## BaCa5 (100) [C2/m], film 9.8 angstroms in thickness
SevenNet-l3i5 (machine-learned potential) results
surface energy: 0.2 J/m2

## Y2PCl3 [P4/mmm], neutral P interstitial, 24-atom cell
DFT-r2SCAN results
density of states within about 0.4 eV of the Fermi level: 0.338 states/eV per atom

## AuIn2, thin (111)-oriented layer, ~11 Å thick, outermost In replaced by Si
DFT-PBE results
work function: 4.7 eV

## cubic O3Re, neutral O vacancy (V_O), 32-atom host supercell
DFT-PBEsol results
remark: doubtful
density of states within about 0.4 eV of the Fermi level: 0.321 states/eV per atom

## AsBPTl [R3m], Ge replacing As (Ge_As), 7.69% Ge doping
DFT-PBE results
density of states within about 0.4 eV of the Fermi level: 0.164 states/eV per atom

## Sn6SiGeO16 [Pmmm]
DFT (LDA) results
energy of formation: -2.1 eV/atom

## wurtzite GaSb (11-20) [P6_3mc], film 10.8 angstroms in thickness
DFT-HSE06 results
calculated band gap: 1.4 eV
measured: GaSb (P63mc): band gap = 0.84 eV (nanostructure, monochromated valence EELS onset)

## NiPtSi2 [Pmn2_1], Pd replacing Ni (Pd_Ni), sublattice concentration 1/8
DFT-PBE results
substitution energy: -0.1 eV

## HfTaSe3Te [Pm], Y substituting for Hf (next to 6 Se), 12.5% Y
optB86b-vdW results
remark: doubtful: the cells may differ in a second way, such as a distortion that only some of them made, so their differences needn't come from the stated change
density of states within about 0.4 eV of the Fermi level: 0.355 states/eV per atom

## As2BaCo2O8 [R-3]
MACE-MPA-0 (machine-learned potential) results
volume: 14 Å³/atom
measured: volume = 13.08 Å³/atom (293 K, diffraction)

## Ga2PAs [P3m1], (11-20) surface, 5.9 Å film
DFT-PBE results
mean distance to the nearest neighbour: 2.385 Å
distance between the film's outermost nuclei: 4.518 Å
shortest distance between two atoms: 2.330 Å

## wurtzite BP [P63mc], (10-10) surface, 16.5 Å film
DFT-PBEsol results
ionization energy: 4.9 eV

## A-type O3Y2 (11-20), film 7.3 angstroms in thickness
r2SCAN+D3(BJ)-ATM results
calculated smallest direct gap: 3.359 eV
measured: bulk O3Y2 (Ia-3): band gap = 5.6 eV (approximate value)

## AsS9Sb2Tl9 [P3m1]
DFT-PBE results
density: 6.431 g/cm³
mean distance to the nearest neighbour: 2.683 Å
lattice constant a: 9.830 Å
lattice constant c: 7.549 Å
mean distance from As to its 3 nearest neighbours: 2.288 Å
mean distance from Sb to its 3 nearest neighbours: 2.466 Å

## Ga3Zr (100) [I4/mmm], film 5.9 angstroms in thickness
DFT-r2SCAN results
density of states within about 0.2 eV of the Fermi level: 0.528 states/eV per atom

## CNNbW [Pmm2], Bi replacing W (Bi_W), 25% Bi doping
PW91 results
density of states within about 0.4 eV of the Fermi level: 0.267 states/eV per atom

## LaYO3 [P3m1]
PW91 results
calculated band gap: 4.0 eV

## GeSi2 [P3m1], neutral Si vacancy (V_Si) (next to 1 Ge and 3 Si), supercell size: 24 atoms, chemical potential limit: Ge-rich
MACE-MPA-0 (machine-learned potential) results
defect formation energy: 2.6 eV

## MoSe4W [Pm]
PBE+D3(BJ) results
energy of formation: -0.6 eV/atom

## N3Sc2Y [Cmcm]
r2SCAN+D3(BJ)-ATM results
energy of formation: -2.1 eV/atom

## SSb4Se3Te2 [Cm]
r2SCAN+D4 results
remark: doubtful: the gap is so narrow that the bands may be inverted
hole mass (harmonic mean over directions): 0.423 m_e

## alpha-Sn
PET-OMAD-S (machine-learned potential) results
volume: 35 Å³/atom
measured: volume = 34.19 Å³/atom (diffraction)

## Au3LuPtZr [Cm]
DFT-PBEsol results
density of states within about 0.4 eV of the Fermi level: 0.348 states/eV per atom

## GaInSSe [R3m], nanosheet, layer count 3
rSCAN results
mean electron mass: 0.18 m_e